1. CuC4N3 in P1: DD-r2SCANH with spin-orbit coupling calculated VBM–CBM gap 4.56 eV
2. LiCoNbSe<sub>4</sub> (lithium cobalt niobium selenide) in R3m, rhombohedral: PBEsol enthalpy of formation -0.77 eV/atom
3. AgBr (silver bromide) in P6<sub>3</sub>/mmc, hexagonal, element: Ag: a learned potential, harmonic, on a structure that the potential relaxed and DFT didn't lowest zone-center optical phonon frequency (MLIP, imaginary shown as negative) 56 cm⁻¹, highest Γ-point phonon frequency without LO-TO splitting (machine-learning potential) 136 cm⁻¹, minimum phonon frequency over cell-doubling q-points with a machine-learned interatomic potential (negative values denote imaginary frequencies) 26 cm⁻¹, MLIP minimum phonon frequency ω<sub>min</sub> (negative if imaginary, otherwise 0) 0 cm⁻¹, upper limit of the phonon spectrum predicted by an ML potential 143 cm⁻¹, mean phonon frequency ⟨ω⟩ (MLIP) 79 cm⁻¹; vs experimental value: AgBr (Fm-3m): highest zone-centre phonon 85 cm⁻¹ (25 K, far-infrared reflection)
4. LiGeON in Pca21: PBE0 net magnetic moment μ 0.00 μ_B/atom